SevenNet-l3i5 (machine-learned potential) gives TaNS (space group C2/m) (remark: doubtful: it relaxed to a cell whose proportions differ from the given one's by over 8%) a volume of 20.1 Å³/atom.
DFT-PBEsol predicts that LaY3N4 (space group Cmmm) (under biaxial strain of +2% in the (001) plane) has an energy relative to the unstrained cell of 12.51 meV/atom and a mean in-plane stress, positive in tension of 6.459 GPa.
DFT (LDA) predicts that ordered PbS0.25Se0.75 (space group P4/mmm) (remark: doubtful: it includes the strain energy of another functional's geometry) has an energy relative to the Pmm2 structure of 0.03 meV/atom.
DFT-r2SCAN predicts that Li2MgPb (space group P63/mmc) (-1.2% biaxial strain in the (10-10) plane) has an energy relative to the unstrained cell of 1.330 meV/atom and a mean in-plane stress, positive in tension of -0.788 GPa.
DFT-PBEsol predicts that Ba8Sb4OH2 (space group I4/mmm) (under biaxial strain of +1.2% in the (001) plane) has a lattice constant a of 5.238 Å, a lattice constant c of 37.27 Å, a density of 5.208 g/cm³, a mean distance to the nearest neighbour of 2.915 Å, a shortest distance from Sb to its first shell of neighbours of 3.384 Å and a longest distance from Sb to its first shell of neighbours of 4.139 Å. Experiment gives unstrained Ba8Sb4OH2 (I4/mmm) a = 5.153, c = 37.917 Å (X-ray diffraction).
DFT-PBEsol gives RbLiNb2S6 (space group R32) a density of 3.757 g/cm³, a mean distance to the nearest neighbour of 2.486 Å, a lattice constant a of 6.618 Å, a lattice constant c of 16.45 Å and a mean distance from the Rb site to its 3 nearest neighbours of 3.052 Å.
PET-OMAD-S (machine-learned potential) gives lanthanum yttrium sulfide (space group P3m1) (uniaxial strain ε = +3.6% along [0001]) a volume of 24.6 Å³/atom.
PBE+U predicts that Na2V2O5F2 (space group C2/c) has a magnetic moment of 0.00 μB/atom.
DFT-PBEsol predicts that ordered Hf0.5Zr0.5O2 (space group Cmmm) has an energy relative to the I-4m2 structure of 21.46 meV/atom.
DFT-PBE predicts that CoPd3Ge2 (space group Amm2) has a volume of 15.2 Å³/atom.
DFT-PBE gives ordered Ru2Si0.25Ge0.75 (space group P-6m2) (lattice fixed to that of Co8SiGe3) (remark: doubtful: the average over energy may be far from the value at the Fermi level itself, and can even change the other way) a density of states within about 0.4 eV of the Fermi level of 0.999 states/eV per atom.
PET-OMat-S (machine-learned potential) gives BaMg14Ga (space group Amm2) a volume of 24.7 Å³/atom.
DFT-PBE predicts that a freestanding sheet of indium monoselenide (biaxial strain ε∥ = +3%) (remark: doubtful) has a hole mass (harmonic mean over directions) of 2.610 m_e.
HSE06@PBE gives ZrSi3O8 (space group Fmm2) (uniaxial strain ε = -2% along [001]) a calculated smallest direct gap of 6.598 eV.
DFT-PBE predicts that TaCo2 (space group Fd-3m) has a magnetic moment of 0.15 μB/atom.
DFT-PBEsol predicts that NbCd (space group Pmma) has a volume of 18.4 Å³/atom.